Simulation summary

GaBN2 (R3m, no. 160), P = 20 GPa / HSE06@PBE / calculated energy band gap 4.1 eV
GaAl5N6 (R3, no. 146) / AM05 / calculated energy band gap 3.7 eV
ordered Sn0.125Si0.375Ge0.5 (Amm2, no. 38), P = 3 GPa / PW91 (remark: doubtful: so small a gap may close between the k-points) / calculated energy band gap 0.1 eV
YTaSe4 (P-6m2, no. 187) / DFT (LDA) / calculated energy band gap 0.0 eV
HfGe (F-43m, no. 216) / DFT-HSE06 (remark: doubtful: the step to a band edge, which was taken from another method's bands, may not hold here) / calculated energy band gap 0.7 eV; vs experimental value: HfGe (Pnma): band gap 0 eV (metallic, no gap)
ScGe2SbSe5 (P3m1, no. 156) / DFT-HSE06 / calculated energy band gap 1.0 eV
YInN2 (R-3m), on the lattice of ScInN2 / GW (G0W0 from PBE) / calculated energy band gap 2.8 eV
PbSb2O6 (R-3m), at 3 GPa / DFT-r2SCAN / calculated energy band gap 3.1 eV; vs experimental value: PbSb2O6 (P-31m) at ambient pressure: band gap 3.54 eV (powder, UV-vis diffuse reflectance)
Ba2TiPbO6 (P4/mmm, no. 123) / WC / calculated energy band gap 0.4 eV
GeF2 (P212121), +1% biaxial strain in the (100) plane / HSE06@PBE / calculated energy band gap 5.2 eV
ordered W0.25Mo0.75S2 (Pmm2, no. 25) / HSE06@PBE / calculated energy band gap 1.4 eV
Al7Ga2P3As6 (Cm, no. 8) / DFT-PBEsol / calculated energy band gap 1.3 eV
Ba2ZrTiO6 (Fm-3m, no. 225) / mBJ / calculated energy band gap 3.2 eV; vs experimental value: Ba2ZrTiO6 (alloy, Pm-3m): band gap 3.3 eV (diffuse reflectance)
ZrTiS3Se (P3m1, no. 156), +3.6% [1-100]/[0001] shear strain / DFT-HSE06 / calculated energy band gap 0.7 eV
HfTaMoC3 (P3m1, no. 156) / DFT-PBEsol / calculated energy band gap 0.0 eV
AuAlF4 (Cmmm, no. 65) / DFT-PBE / calculated energy band gap 0.6 eV